Computed values

CsSmO2 in R-3m
functional: HSE06
computed band gap: 0.00 eV

MnB2GeO6 in R-3, spin-paired calculation
functional: r2SCAN
volume: 8.4 Å³/atom

PdAu6Ga in I4/mmm
functional: LDA
formation energy: -0.13 eV/atom

Al8N4AsP3 in Cm, [010] axis strained uniaxially by +2.25%
functional: HSE06
computed band gap: 0.88 eV

NiCO5 in P1, AFM ↑↑↓↓
functional: r²SCAN+rVV10
largest spin moment on one atom: 1.482 μB
energy relative to the parallel start: 0.204 meV per Ni atom

BaSrAs2O6 in Cm
functional: LDA
computed smallest direct gap: 1.857 eV

Rb2PbF2I4 in I4/mmm
functional: r2SCAN
mean electron effective mass: 0.40 m_e

SrCaY4O8 in Amm2, +2.4% biaxial strain in the (001) plane
functional: DD-r²SCANH
computed smallest direct gap: 5.899 eV

Mn4FePtNi4 in P4/m
functional: HISS
remark: doubtful: it relaxed to a cell whose proportions differ from the given one's by over 8%
volume: 13.6 Å³/atom

PtC in R-3m
functional: LDA
density of states within about 0.2 eV of the Fermi level: 0.408 states/eV per atom
mean Fermi velocity: 6.889 10⁵ m/s

V3Pt5 in P4/mmm
functional: PET-OMat-S (machine-learned potential)
volume: 14.6 Å³/atom

Al6N5As in R3
functional: PBEsol
shear modulus (Hill average): 88.12 GPa
Young's modulus (Hill average): 223.6 GPa
elastic constant C11: 295.9 GPa
elastic constant C12: 114.5 GPa
elastic constant C13: 85.09 GPa

tetradymite-type Sb2SeTe2
functional: r²SCAN+rVV10
formation energy: -0.20 eV/atom

Fe2CoNiB4 in Amm2, biaxially strained by +1% in the (010) plane
functional: PBEsol
lattice constant a: 6.073 Å
lattice constant b: 2.796 Å
lattice constant c: 7.300 Å
density: 7.303 g/cm³
mean distance to the nearest neighbour: 1.968 Å
shortest distance from B to its first shell of neighbours: 1.840 Å

SnS2 in R-3m, +1.2% uniaxial strain along [1-100]
functional: B1WC
computed smallest direct gap: 2.360 eV
measured: unstrained SnS2 (P-3m1): smallest direct gap 2.88 eV (optical measurement)

MnCo3 in R-3m
functional: GAM
net magnetic moment: 2.24 μB/atom
measured: Co0.75Mn0.25 (alloy, Fm-3m): saturation moment per atom 0.5 μB (magnetisation)

Ti2Si in Cmcm
functional: MGGAC
computed band gap: 0.00 eV

CsAsCl6 in R-3m
functional: PET-MAD-S 1.6 (machine-learned potential)
elastic constant C44: 1.57 GPa
Poisson's ratio (Hill average): 0.275

TiCo6Al6 in Immm
functional: PBEsol
density of states within about 0.4 eV of the Fermi level: 1.083 states/eV per atom
spin polarisation near the Fermi level: -35.71 %
largest spin moment on one atom: 0.666 μB

SrCrS2 in P4/nmm
functional: PET-OMat-S (machine-learned potential)
formation energy: -1.22 eV/atom

Pt16BiSb in C2/m
functional: GFN1-xTB (tight binding)
volume: 17.0 Å³/atom

Sc4Pt3Zn in P4/mmm, +1.6% equibiaxial strain in (001), other strain components zero
functional: PBEsol
remark: doubtful
energy relative to the unstrained cell: 7.566 meV/atom

InB4N3P2 in R3m
functional: PET-MAD-S 1.6 (machine-learned potential)
lowest optical phonon at the zone centre (negative if imaginary): 90.63 cm⁻¹

Cu2MgGeSe4 in I-4
functional: HSE06
computed band gap: 1.42 eV